DFT results

CuSnF6 in P-1, (010) surface, ending in F over 2 F, from the bulk band edges
functional: HSE06 hybrid DFT
electron affinity: 5.89 eV

CuAl3As2Se2 in P-4m2, tetragonal, Mg_Cu
functional: r²SCAN with HSE06 band edges
transition level above valence band (+1/0): 1.98 eV
transition level below conduction band (+1/0): 0.05 eV

face-centered cubic gold
functional: r2SCAN meta-GGA
volume: 17.5 Å³/atom
experiment: volume = 16.88 Å³/atom (293 K, diffraction)

Na3Ag3W2O6F6 in R-3, rhombohedral, S_F
functional: DD-RSH-CAM
remark: further charges may be stable
transition level above valence band (0/-1): 2.72 eV
transition level below conduction band (0/-1): 3.39 eV

thortveitite-type scandium digermanate (110) surface, outermost layer 2 O, subsurface Sc
functional: r2SCAN meta-GGA
surface energy: 1.04 J/m2

CuMgVO4 in Cmcm, Fe on Mg's site
functional: r²SCAN with HSE06 band edges
zero phonon line (electron capture at charge +1): 1.47 eV
relaxation energy (electron capture at charge +1): 0.33 eV
mean phonon energy (electron capture at charge +1): 71 meV
lower bound on the Huang Rhys factor (electron capture at charge +1): 4.6
classical barrier to nonradiative capture (electron capture at charge +1): 0.98 eV
emission peak if radiative (electron capture at charge +1): 1.14 eV

Ba4HfAs4 (110) surface in P4_2/nmc, tetragonal, outermost layer 2 Ba, subsurface 2 As, from the bulk band edges
functional: r²SCAN+rVV10
ionization potential: 3.16 eV

α-aluminium oxide in R-3c, rhombohedral, nearest-neighbor Ga_Al–V_O pair
functional: HSE06 hybrid DFT
net spin moment (charge +2): 0 μB
net spin moment (charge 0): 0 μB
net spin moment (charge -1): 1 μB
net spin moment (charge -2): 0 μB

trirutile zinc tantalate, Co_Zn
functional: r²SCAN with HSE06 band edges
remark: further charges may be stable
transition level above valence band (+3/+2): 0.69 eV
transition level below conduction band (+3/+2): 3.78 eV
transition level above valence band (+2/+1): 1.04 eV
transition level below conduction band (+2/+1): 3.43 eV
transition level above valence band (+1/0): 1.56 eV
transition level below conduction band (+1/0): 2.91 eV

sphalerite-type cadmium(II) selenide, Br_Se
functional: r²SCAN+rVV10 with HSE06 band edges
transition level above valence band (+1/0): 1.51 eV
transition level below conduction band (+1/0): 0.01 eV

In2AlAs3 in I-4m2, (116) surface, ending in In2AlAs3 over In2AlAs3
functional: r²SCAN+rVV10
surface energy: 0.77 J/m2

CdZn4S5 in P3m1, S on Cd's site, site 1a at 0 0 0
functional: HSE06 hybrid DFT
remark: further charges may be stable
transition level above valence band (+2/+1): 0.38 eV
transition level below conduction band (+2/+1): 2.19 eV
transition level above valence band (+1/0): 0.70 eV
transition level below conduction band (+1/0): 1.86 eV

chalcopyrite CuAlSe2 in I-42d, F on Se's site, in the growth that favours it most
functional: r²SCAN with HSE06 band edges
formation energy with Fermi level at valence band top (charge +1): 1.07 eV
formation energy with Fermi level at valence band top (charge -1): 4.33 eV

Cu2CdGeTe4 in I-42m, tetragonal
functional: r²SCAN+rVV10 with HSE06 band edges
p type limit above valence band: -0.11 eV
n type limit below conduction band: 0.23 eV

Ca5MnO6 (51-1) surface in C2/m, monoclinic, outermost layer Ca5MnO6, subsurface Ca5MnO6
functional: r²SCAN+U
calculated gap at face: 2.57 eV

TaFeB in P-62m, (11-21) surface, ending in FeB over Ta
functional: r2SCAN meta-GGA
work function: 4.54 eV

Hf7ZrO16 in P-1, interstitial O
functional: r²SCAN with HSE06 band edges
zero phonon line (electron capture at charge 0): 3.04 eV
relaxation energy (electron capture at charge 0): 2.88 eV

Rb3Cr(OH)6 (11-20) surface in R-3c, rhombohedral, outermost layer 2 Rb, subsurface 2 O
functional: r²SCAN+U
filled surface states above valence top: 0.16 eV
tensile surface stress averaged over directions: 0.4 N/m

hexagonal lanthanum(III) oxide in P-3m1, trigonal, nearest-neighbor N_O–H_i pair
functional: HSE06 hybrid DFT
net spin moment (charge 0): 0 μB
net spin moment (charge -2): 0 μB

CoGa2F9 (110) surface in C2/m, monoclinic, outermost layer a half layer of F, subsurface GaF, from the bulk band edges
functional: r²SCAN+U
electron affinity: 8.61 eV

LaMoAsO in P4/nmm, (102) surface, ending in MoO over As
functional: r2SCAN meta-GGA
surface energy: 1.12 J/m2

TaRuAs in F-43m, cubic, N_As
functional: r²SCAN with HSE06 band edges
remark: further charges may be stable
transition level above valence band (-2/-3): 1.14 eV
transition level below conduction band (-2/-3): 0.19 eV
transition level above valence band (-3/-4): 1.20 eV
transition level below conduction band (-3/-4): 0.13 eV

HgZn3Te4 in Pmn21, (100) surface, ending in HgZnTe2 over Te, from the bulk band edges
functional: HSE06 hybrid DFT
ionization potential: 5.41 eV

MgZnO2 in P3m1, (11-20) surface, ending in MgZnO2 over MgZnO2
functional: r2SCAN meta-GGA
tensile surface stress averaged over directions: 1.3 N/m